Q: What does PBEsol+DMFT give for WTi2C2 [R3m, #160]?
A: The largest long-lived d-shell local moment in the paramagnetic state is 0.054 μB, the largest instantaneous d-shell magnetic moment is 1.519 μB and the mass enhancement m*/m is 1.037.

Q: What does MACE-MPA-0+D3(BJ) (machine-learned potential) give for TiHf3N4Br4 [Pm, #6]?
A: The K0 is 58 GPa.

Task: estimate the Stillinger-Weber (force field) result for Hg2Cd3S4Te [R3m, #160].
Answer: lowest zone-center optical phonon frequency (negative if imaginary) 34.39 cm^-1

Q: What does mBJ give for ordered Cs0.75K0.25Au [Pm-3m, #221] (using the Cs3RbAu4 cell parameters)?
A: The computed lowest direct bandgap is 2.244 eV.

Q: What does BLYP give for Ag3Na3SbAs [R3m, #160]?
A: The mean atomic volume is 27 Å3/atom.

Q: What does PBEsol give for HgScRbBr6 [P312, #149]?
A: The single-crystal elastic constant C33 is 10.64 GPa, the single-crystal elastic constant C44 is 4.74 GPa, the Voigt-Reuss-Hill Poisson ratio ν_VRH is 0.371, the aggregate compressional wave velocity VP is 2.051 km/s, the transverse acoustic velocity vT in polycrystalline form is 0.928 km/s and the Debye temperature from elastic constants is 94.37 K.

Q: What does HSE12 give for GaMn2Re [Fm-3m, #225] (remark: doubtful: the cells may be in different spin or electronic states, so their differences needn't come from the stated change)?
A: The lowest zone-center optical phonon frequency (negative if imaginary) is -40.68 cm^-1.

Task: estimate the PET-MAD-S 1.6 (machine-learned potential) result for Ga6N2P2SbAs [P1, #1].
Answer: isotropic shear modulus μ (Hill approximation) 52.46 GPa, E_VRH 131.4 GPa, Voigt-Reuss-Hill Poisson ratio ν_VRH 0.253, estimated Vickers hardness (empirical correlation) 7.921 GPa, aggregate compressional wave velocity VP 5.461 km/s and transverse acoustic velocity vT in polycrystalline form 3.140 km/s

Q: What does LDA+SOC give for MoN2F4 [P-1, #2] (-0.8% uniaxial deformation along [100])?
A: The magnetic moment per atom is 0.3 μB/atom.

Task: estimate the r2SCAN result for ZnRu3Si2 [P4/mmm, #123].
Answer: mean atomic volume 13 Å3/atom

Task: estimate the HSE06 result for Ag2Sr2PAs [P-6m2, #187] (under 2 GPa pressure).
Answer: lowest zone-center optical phonon frequency (negative if imaginary) 65.17 cm^-1

Q: What does r²SCAN+rVV10 give for Nb2PbO6 [C2/m, #12]?
A: The ΔHf is -2.6 eV per atom.

Q: What does r²SCAN+D3(BJ) give for Mo2HfWS8 [P-6m2, #187] (using the WTiMo2S8 cell parameters)?
A: The mean nearest-neighbour distance is 2.424 Å and the avg. NN distance at the Hf site (6 neighbors) is 2.471 Å.

Q: What does PBEsol give for PtCsH2 [Cmcm, #63]?
A: The ΔHf is -0.3 eV per atom.

Q: What does HSE06 give for PdZrBa2O6 [Fm-3m, #225]?
A: The K0 is 170 GPa.

Task: estimate the LDA result for PbCo2Fe [Fm-3m, #225] (using the FeCo2Ge cell parameters).
Answer: magnetic moment per atom 1.0 μB/atom

Task: estimate the r2SCAN result for YLa3S4 [Cmmm, #65].
Answer: lattice constant a 8.242 Å, cell length b 11.60 Å, unit-cell parameter c 4.084 Å, density 5.391 g/cc and mean nearest-neighbour distance 2.856 Å

Q: What does PET-OMAD-S (machine-learned potential) give for Hg2Zn5S4Se3 [R3m]?
A: The lowest zone-center optical phonon frequency (negative if imaginary) is 20.96 cm^-1.

Task: estimate the r2SCAN result for InScY2N4 [P4/mmm, #123].
Answer: ΔHf -1.4 eV per atom

Q: What does r²SCAN+SOC give for YGe2 [P21/m, #11]?
A: The mean atomic volume is 22 Å3/atom.

Task: estimate the PET-OMAD-S (machine-learned potential) result for PdKCsGe2 [P-6m2, #187] (+2% isotropic strain within the (10-10) plane).
Answer: mean atomic volume 42 Å3/atom

Task: estimate the evGW0@r²SCAN result for TiSi2C3 [P3m1] (at 10 GPa).
Answer: computed band-gap energy 1.8 eV

Task: estimate the r2SCAN result for Ga2Al3PAs4 [Imm2, #44].
Answer: mean atomic volume 22 Å3/atom

Task: estimate the PBEsol result for Lu3YSb2Te2 [Cm, #8].
Answer: aggregate compressional wave velocity VP 3.720 km/s, transverse acoustic velocity vT in polycrystalline form 2.091 km/s and Debye temperature from elastic constants 230.4 K

Q: What does GFN1-xTB (tight binding) give for Al3InP2SbAs [Amm2, #38]?
A: The mean atomic volume is 23 Å3/atom.

Q: What does MACE-MPA-0 (machine-learned potential) give for Mg4SrS2O3 [Cm, #8]?
A: The K0 is 64 GPa.

In the lab, Al (Fm-3m) shows a volume of 16.41 Å³/atom (diffraction).
Q: What does PET-OMAD-S (machine-learned potential) give for Al [Fm-3m]?
A: The mean atomic volume is 16 Å3/atom.

Task: estimate the r²SCAN+D4+SOC result for RbMgH2F [P4/mmm] (+0.75% uniaxial strain along [110]).
Answer: total energy per atom referenced to zero strain 0.208 meV atom⁻¹ and applied uniaxial stress (σ > 0 for tension) 0.652 GPa

Task: estimate the r2SCAN result for GaZn2Ti [P4/mmm, #123].
Answer: ΔHf -0.4 eV per atom

In experiments on unstrained ZnMoO4 (P2/c), the band gap is 3.17 eV (powder, diffuse reflectance).
Q: What does LDA give for ZnMoO4 [P21/c] (-1% biaxial strain in the (001) plane)?
A: The computed band-gap energy is 4.2 eV.

Task: estimate the r2SCAN result for Ca2MgNBi [P4/mmm, #123].
Answer: density 5.109 g/cc, mean nearest-neighbour distance 2.518 Å, average distance between Ca and its 2 nearest neighbours 2.473 Å and average distance between Mg and its 2 nearest neighbours 2.175 Å

Q: What does PBEsol give for Zn3CdS3Se [R3m, #160]?
A: The K0 is 70 GPa.